First-principles data

rhombohedral Zn2Hg2CdS5 in R3m by PBEsol => atomic volume 22.7 Å3/atom
tetragonal PtS in P42/m, (100)-plane biaxial strain: +2% by HSE06 => atomic volume 17.3 Å3/atom; vs observed: unstrained PtS (P42/mmc): volume 18.36 Å³/atom (diffraction)
CdSn2O2I2 in C2/m by rev-vdW-DF2 => atomic volume 25.1 Å3/atom
Nb3Ru2Mo3 in Immm by r2SCAN => atomic volume 16.0 Å3/atom
orthorhombic CoVGe in Pnma, (100)-plane biaxial strain: -1% by PET-OMAD-S (machine-learned potential) => atomic volume 12.3 Å3/atom
hexagonal PbCuLa in P63mc, (10-10)-plane biaxial strain: +0.75% by PET-OMAD-S (machine-learned potential) => atomic volume 24.6 Å3/atom
Rb2LiAsF6 in Fm-3m, -1.2% uniaxial strain along [001] by r2SCAN+D3(BJ) => atomic volume 14.4 Å3/atom
V5W3 in P4/mmm by PET-OMAD-S (machine-learned potential) => atomic volume 13.9 Å3/atom
trigonal SnTi2Se6 in P-31m by r2SCAN+D3(BJ) => atomic volume 23.5 Å3/atom
tetragonal Fe4WCrTi6 in I4/mmm by PET-OMat-S (machine-learned potential) => atomic volume 13.7 Å3/atom
tetragonal CuV in P4/mmm by HISS => atomic volume 12.4 Å3/atom
Co5Al in P-62m, +2% biaxial strain in the (0001) plane by LDA => atomic volume 10.7 Å3/atom
hexagonal NiWP in P-62m, -1.2% axial strain in the [0001] direction by HSE06 => atomic volume 12.0 Å3/atom
CaAg6Ge2 in P4/mmm, +1% biaxial strain in the (001) plane by HSE06 => atomic volume 19.6 Å3/atom
rhombohedral Ag3KRb2Sb2 in R-3m by PET-OMat-S (machine-learned potential) => atomic volume 34.7 Å3/atom
W2Mo2SeTe7 in P3m1, +1% uniaxial strain along [1-100] by rev-vdW-DF2 => atomic volume 24.9 Å3/atom
orthorhombic AuK4I2Cl in Imma by PET-OMAD-S (machine-learned potential) => atomic volume 38.1 Å3/atom
orthorhombic ZnSrGeSe4 in Ama2 by r2SCAN => atomic volume 27.2 Å3/atom
tetragonal Al6PtCo3Ru2 in P4/mmm by PBEsol => atomic volume 12.5 Å3/atom
orthorhombic AgLaCaS2Se in Cmcm by PBEsol => atomic volume 24.1 Å3/atom
WMo2Te6 in C2/m by r2SCAN+rVV10 => atomic volume 25.8 Å3/atom
trigonal Ti3Sr2BaO9 in P-3m1, (0001)-plane biaxial strain: +2.4% by r2SCAN => atomic volume 12.7 Å3/atom
tetragonal PbGaKS4 in I-4 by BEEF-vdW => atomic volume 31.4 Å3/atom
rhombohedral OsLiBr6 in R-3m, P = 1 GPa by PET-OMat-S (machine-learned potential) => atomic volume 33.5 Å3/atom
Ir4Hg3Si in I4/mmm by HSE06 => atomic volume 15.9 Å3/atom
monoclinic Al8GaInAs4P6 in Pm by GFN1-xTB (tight binding) => atomic volume 21.9 Å3/atom
orthorhombic CrAs2 in Pnn2, P = 10 GPa by MACE-MPA-0+D3(BJ) (machine-learned potential) (remark: doubtful: it relaxed to a cell whose proportions differ from the given one's by over 8%) => atomic volume 15.2 Å3/atom
triclinic Sc5LuSe4O4 in P-1 by PBEsol => atomic volume 16.6 Å3/atom
orthorhombic Pt2Mn in Pnma by PBEsol => atomic volume 14.3 Å3/atom
trigonal TaVCTe2 in P3m1 by rVV10 => atomic volume 19.3 Å3/atom
Sb4SiSe8 in F-43m by r2SCAN => atomic volume 29.4 Å3/atom
Mn2NiIn3 in P4/mmm by PBEsol => atomic volume 16.0 Å3/atom